Task: estimate the r²SCAN result for monoclinic TlFe2S3 (P21/m).
Answer: ΔEf -0.59 eV/atom

Task: estimate the r2SCAN+U and PBEsol+U result for monoclinic BaCo3O6 (C2/m).
Answer: high-frequency dielectric constant 6.61, lattice contribution to the static dielectric constant 5.16, refractive index (RI) 2.57, linear birefringence 0.852, reflectivity below the band gap 0.194 and αel 19.8 Å³ per formula unit

Task: estimate the r²SCAN result for half-Heusler ZrPdPb.
Answer: phonon contribution to the Helmholtz free energy (T = 50 K) 24 meV atom⁻¹, phonon contribution to the Helmholtz free energy (T = 100 K) 20 meV atom⁻¹, phonon contribution to the Helmholtz free energy (T = 200 K) -3 meV atom⁻¹, phonon contribution to the Helmholtz free energy (T = 298 K) -37 meV atom⁻¹, phonon contribution to the Helmholtz free energy (T = 600 K) -185 meV atom⁻¹ and phonon contribution to the Helmholtz free energy (T = 1000 K) -442 meV atom⁻¹

Task: estimate the r²SCAN result for C15 ZrFe2 (Fd-3m).
Answer: √⟨u²⟩ per Cartesian component for Zr at 298 K 0.068 Å and √⟨u²⟩ per Cartesian component for Fe at 298 K 0.065 Å

Task: estimate the r²SCAN result for tetragonal PTO (P4mm).
Answer: dimensionless Fröhlich coupling strength for electrons 2.50, Eb (electron polaron) 166 meV, effective mass of the electron polaron 2.5 m_0, Fröhlich coupling constant α for holes 1.60, polaronic binding energy of a hole 106 meV and hole polaron effective mass 0.76 m_0

Task: estimate the r2SCAN + SOC result for holes in PbPtF6 (R-3m).
Answer: 900 K Seebeck coefficient when doped to 1e+18 carriers per cubic centimeter 818 μV/K, 900 K Seebeck coefficient when doped to 1e+19 carriers per cubic centimeter 620 μV/K, 900 K Seebeck coefficient when doped to 1e+20 carriers per cubic centimeter 421 μV/K and 900 K Seebeck coefficient when doped to 1e+21 carriers per cubic centimeter 220 μV/K

Task: estimate the r2SCAN+U result for Ca2TiMoO6 (P-1).
Answer: Ca phonon band center 205 cm⁻¹, Ti phonon band center 300 cm⁻¹, Mo phonon band center 253 cm⁻¹ and O phonon band center 411 cm⁻¹

Q: What does r²SCAN give for monoclinic gold(III) phosphate (AuPO4) (C2/c) (600 K)?
A: The median MFP of heat-carrying phonons is 28 nm, the median phonon group velocity (heat-carrying modes) is 2.6 km s⁻¹ and the median relaxation time of heat-carrying phonons is 9.8 ps.

Q: What does HSE06 + SOC give for Ca5Al2Sb6 (Pbam)?
A: The intrinsic Saa(300 K) is 476 μV/K, the intrinsic Saa(600 K) is 255 μV/K, the intrinsic Saa(900 K) is 142 μV/K, the thermopower S (undoped, b direction, 300 K) is -801 μV/K, the thermopower S (undoped, b direction, 600 K) is -441 μV/K and the thermopower S (undoped, b direction, 900 K) is -308 μV/K.

Q: What does r2SCAN+rVV10 give for BaCaTe2 (R-3m)?
A: The √⟨u²⟩ per Cartesian component for Ba at 0 K is 0.041 Å, the √⟨u²⟩ per Cartesian component for Ca at 0 K is 0.056 Å and the √⟨u²⟩ per Cartesian component for Te at 0 K is 0.041 Å.

Q: What does r2SCAN+rVV10 give for Ag2CuAsSe4 (I-4)?
A: The cell volume per atom is 23.9 A^3/atom.

Task: estimate the r2SCAN + SOC result for holes in PdGeSeS2 (C2/m) (remark: The undoped crystal's own electrons and holes change the coefficient by 10 μV/K or more up to 10¹⁸ per cm³ at 900 K, and the second set's often at heavier doping and lower temperature too. Those values hang on the gap, and on giving electrons and holes the same relaxation time. r2SCAN usually makes a gap too narrow. HSE06 gives these bands a gap of 2.03 eV).
Answer: 600 K Seebeck coefficient when doped to 1e+18 carriers per cubic centimeter 627 μV/K, 600 K Seebeck coefficient when doped to 1e+19 carriers per cubic centimeter 430 μV/K, 600 K Seebeck coefficient when doped to 1e+20 carriers per cubic centimeter 241 μV/K and 600 K Seebeck coefficient when doped to 1e+21 carriers per cubic centimeter 109 μV/K

Q: What does r2SCAN+U give for monoclinic CoNbO4 (C2/m)?
A: The Co phonon band center is 339 cm⁻¹, the Nb phonon band center is 278 cm⁻¹ and the O phonon band center is 490 cm⁻¹.

Task: estimate the r2SCAN+rVV10 result for monoclinic tantalum triselenide (TaSe3) (P21/m) (remark: may be too low, without LO-TO splitting).
Answer: frequency of the highest phonon mode 267 cm⁻¹

Task: estimate the r2SCAN + SOC result for electron carriers in tetragonal ordered Mg0.5Cd0.5SiP2 (I-4).
Answer: 900 K Seebeck coefficient when doped to 1e+18 carriers per cubic centimeter -562 μV/K, 900 K Seebeck coefficient when doped to 1e+19 carriers per cubic centimeter -367 μV/K, 900 K Seebeck coefficient when doped to 1e+20 carriers per cubic centimeter -201 μV/K and 900 K Seebeck coefficient when doped to 1e+21 carriers per cubic centimeter -93 μV/K

Q: What does r²SCAN give for hexagonal Ti5Ge3 (P63/mcm) (300 K) (remark: metallic, and in good metals electrons carry most of the heat; the lattice part leaves out scattering by electrons, so may be too high)?
A: The electronic thermal conductivity LσT at 300 K (Wiedemann–Franz) is 13 W/(m K), the lattice thermal conductivity along the a axis is 12 W/(m K), the κ_lat (b axis) is 12 W/(m K) and the lattice thermal conductivity along [001] is 20 W/(m K).

Q: What does HSE give for the 3d5/2 core orbital of cadmium in monoclinic ordered Hg0.5Cd0.5O (C2/m)?
A: The core-level-to-VBM binding energy difference is 400.02 eV.

Q: What does HSE06 + SOC give for Mg5Pd10Si16 (F-43m)?
A: The ni(300 K) is 3.7e+20 cm⁻³, the ni(600 K) is 5.3e+20 cm⁻³ and the ni(900 K) is 7.3e+20 cm⁻³.

Task: estimate the r²SCAN result for δ-yttrium pyrosilicate (Pnma).
Answer: highest polar LO phonon frequency 1075 cm⁻¹

Q: What does r²SCAN give for LiLa(CN2)2 (P21/m)?
A: The position of the strongest infrared absorption band is 2054 cm⁻¹, the integrated molar absorption coefficient of the strongest IR band is 5008 km/mol, the IR intensity summed over all modes is 9068 km/mol and the highest polar LO phonon frequency is 2201 cm⁻¹.

Experiment gives CeFe4P12 (Im-3) an electronic permittivity of 32 (filled skutterudite, cubic, single crystal, infrared reflectance with Kramers-Kronig analysis).
Q: What does r²SCAN give for filled skutterudite CeFe4P12 (Im-3)?
A: The high-frequency dielectric constant is 22.6, the lattice contribution to the static dielectric constant is 15.1, the refractive index (RI) is 4.75, the linear birefringence is 0.000, the reflectivity below the band gap is 0.425 and the αel is 49.0 Å³ per formula unit.

Q: What does r²SCAN give for monoclinic Zn2TiF8 (C2/m)?
A: The phonon contribution to the Helmholtz free energy (T = 50 K) is 53 meV atom⁻¹, the phonon contribution to the Helmholtz free energy (T = 100 K) is 51 meV atom⁻¹, the phonon contribution to the Helmholtz free energy (T = 200 K) is 39 meV atom⁻¹, the phonon contribution to the Helmholtz free energy (T = 298 K) is 18 meV atom⁻¹, the phonon contribution to the Helmholtz free energy (T = 600 K) is -83 meV atom⁻¹ and the phonon contribution to the Helmholtz free energy (T = 1000 K) is -275 meV atom⁻¹.

Task: estimate the r²SCAN result for Sr3In(BO3)3 (R-3) (at 600 K).
Answer: a-axis lattice thermal conductivity of a single 100 nm grain 1.0 W/(m K), b-axis κph within one 100 nm crystallite 1.0 W/(m K) and intragranular κ_lat along the c axis (grain size 100 nm) 1.3 W/(m K)

Task: estimate the r2SCAN + SOC result for electrons in LaAgZnAs2 (P3m1) (remark: The undoped crystal's own electrons and holes change the coefficient by 10 μV/K or more up to 10¹⁸ per cm³ at 600 K and up to 10¹⁹ at 900 K, and the second set's often at heavier doping and lower temperature too. Those values hang on the gap, and on giving electrons and holes the same relaxation time. r2SCAN usually makes a gap too narrow. HSE06 gives these bands a gap of 0.71 eV).
Answer: (PF/τ)_max (300 K) 19 ×10¹⁰ W/(m K² s), (PF/τ)_max (600 K) 61 ×10¹⁰ W/(m K² s) and (PF/τ)_max (900 K) 95 ×10¹⁰ W/(m K² s)

Task: estimate the r2SCAN + SOC result for electron carriers in orthorhombic ScNbPt2Sn2 (Pmn21) (remark: The undoped crystal's own electrons and holes change the coefficient by 10 μV/K or more up to 10¹⁸ per cm³ at 600 K and up to 10¹⁹ at 900 K, and the second set's often at heavier doping and lower temperature too. Those values hang on the gap, and on giving electrons and holes the same relaxation time. HSE06 gives these bands a gap of 0.88 eV).
Answer: 900 K Seebeck coefficient when doped to 1e+18 carriers per cubic centimeter -73 μV/K, 900 K Seebeck coefficient when doped to 1e+19 carriers per cubic centimeter -279 μV/K, 900 K Seebeck coefficient when doped to 1e+20 carriers per cubic centimeter -300 μV/K and 900 K Seebeck coefficient when doped to 1e+21 carriers per cubic centimeter -136 μV/K

Task: estimate the r2SCAN+rVV10 result for rhombohedral Ca2PI (R-3m) (300 K).
Answer: median MFP of heat-carrying phonons 10 nm, median phonon group velocity (heat-carrying modes) 2.3 km s⁻¹ and median relaxation time of heat-carrying phonons 6.4 ps

Task: estimate the r²SCAN result for tetragonal Cu2BeGeSe4 (I-42m).
Answer: percentage change in lattice constant a for a volume change of 1% 0.35 and percent c-axis strain at 1% volumetric strain 0.29

Task: estimate the HSE06 + SOC result for electron carriers in tetragonal Ag2CdSiO4 (I-4).
Answer: (PF/τ)_max (300 K) 2.4 ×10¹⁰ W/(m K² s), (PF/τ)_max (600 K) 6.8 ×10¹⁰ W/(m K² s) and (PF/τ)_max (900 K) 12 ×10¹⁰ W/(m K² s)

Task: estimate the r2SCAN + SOC result for holes in CdAlAsSe (R3m).
Answer: 600 K Seebeck coefficient when doped to 1e+18 carriers per cubic centimeter 572 μV/K, 600 K Seebeck coefficient when doped to 1e+19 carriers per cubic centimeter 378 μV/K, 600 K Seebeck coefficient when doped to 1e+20 carriers per cubic centimeter 210 μV/K and 600 K Seebeck coefficient when doped to 1e+21 carriers per cubic centimeter 89 μV/K

Task: estimate the r²SCAN result for cubic AgCr4SnSe8 (F-43m).
Answer: √⟨u²⟩ per Cartesian component for Ag at 0 K 0.046 Å, √⟨u²⟩ per Cartesian component for Cr at 0 K 0.044 Å, √⟨u²⟩ per Cartesian component for Sn at 0 K 0.039 Å and √⟨u²⟩ per Cartesian component for Se at 0 K 0.042 Å

Task: estimate the r²SCAN result for monoclinic Ti3O3N2 (Cm) (300 K).
Answer: a-axis lattice thermal conductivity of a single 100 nm grain 4.7 W/(m K), b-axis κph within one 100 nm crystallite 6.4 W/(m K) and intragranular κ_lat along the c axis (grain size 100 nm) 6.1 W/(m K)

Q: What does r²SCAN give for filled skutterudite CeRu4P12 (remark: may be too low, without LO-TO splitting)?
A: The frequency of the highest phonon mode is 478 cm⁻¹.